Computed values

ZrTa2Ti3Sn3 (space group Amm2) was studied in HSE06 hybrid DFT, where its volume per atom equals 19.3 Å^3/atom. orthorhombic B4InN5 (space group Imm2) was studied in r2SCAN meta-GGA, where its volume per atom equals 7.4 Å^3/atom. Within r2SCAN meta-GGA, cubic F2Pt (space group Pa-3) is found to have a volume per atom of 13.0 Å^3/atom. tetragonal AgK5O2Pd (space group P4/mmm) (+1% uniaxial strain along [001]) was studied in GAM, where its volume per atom equals 31.4 Å^3/atom. rhombohedral InScSe3 (space group R3m) was studied in r²SCAN+D3(BJ), where its volume per atom equals 26.4 Å^3/atom. Sn4GeS4Se6 (space group P3m1) (+3.6% uniaxial strain along [0001]) was studied in MACE-MPA-0+D3(BJ) (machine-learned potential), where its volume per atom equals 24.4 Å^3/atom. tetragonal GeIn4Sb2Te (space group I-42m) was studied in HSE06 hybrid DFT, where its volume per atom equals 34.0 Å^3/atom. Within r2SCAN meta-GGA, trigonal C2Ga2NbZr3 (space group P3m1) is found to have a volume per atom of 16.3 Å^3/atom. Within SevenNet-0 (machine-learned potential), Y5Ge3 (space group P63/mcm) is found to have a volume per atom of 25.5 Å^3/atom. Within PET-OMAD-S (machine-learned potential), La3CuSnSe7 (space group P63) is found to have a volume per atom of 25.9 Å^3/atom. Within OFR2, Zr4BN3 (space group Pm-3m) (at 6 GPa) is found to have a volume per atom of 12.2 Å^3/atom. Within r2SCAN meta-GGA, trigonal C4Nb2SiZr (space group P3m1) is found to have a volume per atom of 13.8 Å^3/atom. zinc-blende GaN (space group F-43m) (-1.6% uniaxial strain along [110]) was studied in PET-OMat-S+D3(BJ) (machine-learned potential), where its volume per atom equals 11.4 Å^3/atom. In experiments on unstrained GaN (P63mc), the volume is 11.52 Å³/atom (diffraction). monoclinic ordered Sn0.75Si0.75Ge0.5C (space group Cm) (-1.6% biaxial strain in the (001) plane) was studied in MACE-MPA-0 (machine-learned potential), where its volume per atom equals 16.5 Å^3/atom. Within PET-OMat-S (machine-learned potential), CrS (space group P63/mmc) (remark: not the ground state) is found to have a volume per atom of 14.9 Å^3/atom. As measured, it has a volume of 14.81 Å³/atom (diffraction). Within DFT (PBEsol), orthorhombic ordered Ba0.5Ca0.5Mg2Sb2 (space group Cmme) is found to have a volume per atom of 28.6 Å^3/atom.